* Ba4AsTe3 in Pm-3m: PET-MAD-S 1.6 (machine-learned potential) lowest optical phonon at the zone centre (negative if imaginary) 45.38 cm⁻¹
* gallium niobium oxide GaNbO₄ in P1, P1 order with 65% unlike pairs: hybrid DFT (HSE06) (remark: doubtful: it includes the strain energy of another functional's geometry) energy relative to the C2/m order 57.00 meV/atom
* TiV3O8 in Pm: DFT (r2SCAN) volume 15.7 Å³/atom
* lithium gallium nitride Li₃GaN₂ in Ia3̄, -1% biaxial strain in the (110) plane: DFT (r2SCAN) volume 9.0 Å³/atom; vs experimental value: unstrained Li3GaN2 (Ia-3): volume = 9.20 Å³/atom (diffraction)